DFT (r2SCAN) gives orthorhombic Sc4GeTe3 (space group Cmmm, No. 65) an imaginary part of the interband dielectric function averaged over 800–2500 nm of 7.9, an average C_abs/V of a small sphere in water (λ = 700–1350 nm) of 8.7 μm² per μm³ and an average C_abs/V of a small sphere in water (λ = 400–700 nm) of 14.7 μm² per μm³.
DFT (r2SCAN) gives tetragonal Li5Ba3Cu2 (space group P4/mbm, No. 127) a formation energy per atom of 0.04 eV per atom.
DFT (r2SCAN) predicts that orthorhombic Cu2GeTeS2 (space group Imm2, No. 44) has a phonon thermal conductivity κ_ph in the direction where it is highest, from the Boltzmann equation with r2SCAN at 300 K of 7.09 W m⁻¹ K⁻¹.
DFT (r2SCAN) gives the (01-12) surface of trigonal Nb4W2Mo3 (space group P-3m1, No. 164) a work function φ of 4.30 eV.
r2SCAN+rVV10 gives BaZnCl4 (space group I41/a) an atomic volume of 27.4 Å3/atom. As measured, BaZnCl4 (Pbcn) has a volume of 28.37 Å³/atom (diffraction).
DFT (r2SCAN) gives the (0001) surface of Ti4NbGe3 (space group P-31m) a surface formation energy of 1.87 J/m2.
HSE06, on the structure from r2SCAN predicts that trigonal ScCrTeO6 (space group P-31c, No. 163) has a high-frequency dielectric constant ε_∞ of 4.10.
DFT (r2SCAN) predicts that MgPd5 (space group R32) has a modulus of rigidity (G) of 45 GPa and a Young's modulus E of 123 GPa.